Computed values

crystal	symmetry	system	lab value	method	remark	V/N [Å^3/atom]
As1 Cs2 F6 Rb1	#225	+1.6% [110] uniaxial strain	-	PET-MAD-S 1.6 (machine-learned potential)	-	21.0
Pt3 Se4 Te2	#156	-	-	HSE06+D3(BJ)	-	20.2
LaZrAs	P4/nmm	-	-	r2SCAN	-	24.9
Ti3Ta2NbMn3Ru3	Cmm2	-	-	HSE06	-	14.2
As3 B2 Ga2 Sb1	#160	-	-	HSE06	-	19.2
Mg2 P2 Sr1	#164	-	-	PBEsol+D3	-	22.5
Ag1 Pt3 Sb4 Yb4	#215	-	-	PET-OMat-S (machine-learned potential)	-	23.8
Hf1 S1 Se1	#156	under 1.5 GPa pressure	-	LDA	-	21.1
Li2 Mn1 Se4 Sn1	#82	biaxial ε<sub>∥</sub> = +3%, (001) plane	-	PBEsol	-	25.2
C1 Hf2 N4	#164	-2% [0001] uniaxial strain	-	r2SCAN	-	12.1
RbTaAs2	I-42d	-	-	HSE06	-	36.1
A15 Nb<sub>3</sub>Rh	-	-	volume = 16.73 Å³/atom (diffraction)	SG4	-	16.6
θ-Al<sub>2</sub>O<sub>3</sub>	-	-1% [010] uniaxial strain	unstrained Al2O3 (C2/m): volume = 9.37 Å³/atom (diffraction)	rigid-ion Morse (force field)	-	8.9
K1 O2 Rh1	#164	-	-	OFR2	-	12.7
AgZnInSe3	P1	-	-	PBEsol	-	25.6
rocksalt MgSe	-	biaxial ε<sub>∥</sub> = +3%, (110) plane	-	PBEsol	-	21.1
Ba2 Ge1 Si1 Zn2	#187	-	-	HSE06	-	27.6
Br3 Cl1 Cs2 I2 Sn1	#42	-	-	PBEsol	-	37.3
In1 Pt2 Sc1	#119	-	-	HSE06	-	17.3
Co1 Ge1 Ni1 Zn1	#119	-	-	HSE06	-	11.6
Ca1 K1 Sb1	#129	-	-	PET-OMat-S (machine-learned potential)	-	39.5
1T-SnSe<sub>2</sub>	-	+2.25% [1-100] uniaxial strain	unstrained SnSe2 (P-3m1): volume = 25.74 Å³/atom (diffraction)	r2SCAN+D3(BJ)-ATM	-	26.8
Mg5 S1 Se1 Te3	#160	-	-	r2SCAN	-	29.8
F2 Mg1 Sr1	#166	-	-	PBEsol	-	18.8
Au1 Cs3 I2	#139	-	-	N12	-	57.0
Hg1 Mg5 O6	#164	-	-	PBEsol	-	10.1
Cu4 Pt1 Zn2	#139	-	-	MACE-MPA-0 (machine-learned potential)	-	14.5
Ag4 Au1 Sn1	#5	-	-	PBEsol	-	17.6
Mg1 S1 Se1 Zn1	#160	biaxial ε<sub>∥</sub> = -1.6%, (10-10) plane	-	PBEsol	-	22.1
Al2 Mo1 Ni3	#123	-	-	HSE12	-	11.9
Al3 As4 Ga2 P1	#44	-	-	HSE12	-	22.3
Nb	#70	-	Nb (Im-3m): volume = 18.07 Å³/atom (diffraction)	GFN1-xTB (tight binding)	doubtful: it relaxed to a cell whose proportions differ from the given one's by over 8%	19.7